DFT results

Within SevenNet-l3i5 (machine-learned potential), HfO4S4Ti3 (Cmmm, No. 65) (remark: doubtful: the cell and its end members may not have kept one structure) is found to have an energy of mixing from HfTi3O8 and HfTi3S8 in the Cmmm structure of 193.0 meV/atom. the GeO6Se2 (010) surface (P21/c, No. 14) (7.0 Å film) was studied in LDA, where its computed band gap equals 3.35 eV. As measured, bulk GeO6Se2 (P21/c) has a band gap of 5.27 eV (powder, optical diffuse reflectance). Within PBE, Se_P (site 3 of 5) in GaIn5P5Sb (P3m1, No. 156) (20% Se) is found to have a lattice constant a of 4.315 Å, a lattice constant c of 21.18 Å, a mean distance from the doped site to its 4 nearest neighbours of 2.768 Å and a change in volume per atom of 5.192 %. Within PBE, B1 AlN is found to have a lattice constant a of 4.076 Å. Experiment gives it a = 4.04 Å (rocksalt).